hybrid DFT (HSE06) predicts that monoclinic La$_{2}$SiO$_{5}$ [P2$_{1}$/c, monoclinic] has a theoretical smallest direct band-gap energy E$_{g}$,dir of 6.30 eV.

Experiment gives VS4 (C2/c) a band gap of 1.0 eV (approximate). hybrid DFT (HSE06) predicts that patronite VS4 [C2/c] has a theoretical smallest direct band-gap energy E$_{g}$,dir of 2.63 eV.

Experimentally, KInSe2 (C2/c) has an optical gap of 2.71 eV (at an unstated temperature, from a Tauc plot of absorption, on a film). HSE06+D3 predicts that orthorhombic KInSe$_{2}$ [Fdd2, orthorhombic] has a theoretical smallest direct band-gap energy E$_{g}$,dir of 2.46 eV and a crystal density of 4.31 g cm⁻³.

r²SCAN+rVV10 predicts that CuBe2GaSe4 [I-42m] has a theoretical smallest direct band-gap energy E$_{g}$,dir of 2.12 eV.

hybrid DFT (HSE06) predicts that monoclinic ordered CaGe$_{0.5}$Si$_{0.5}$N$_{2}$ [Pc, monoclinic] has a theoretical smallest direct band-gap energy E$_{g}$,dir of 4.23 eV.

hybrid DFT (HSE06) predicts that β-Zn3(PO4)2 [P21/c] has a theoretical smallest direct band-gap energy E$_{g}$,dir of 5.46 eV.

hybrid DFT (HSE06) predicts that orthorhombic LiRhHfO$_{4}$ [Imma, orthorhombic] has a theoretical smallest direct band-gap energy E$_{g}$,dir of 3.08 eV, a theoretical band gap with SOC of 3.09 eV, a crystal density of 7.23 g cm⁻³ and a signed distance to the hull of all other phases (positive above) of 42 meV per atom.

hybrid DFT (HSE06) predicts that Cu2ZnSiTeS3 [P1] has a theoretical smallest direct band-gap energy E$_{g}$,dir of 2.32 eV.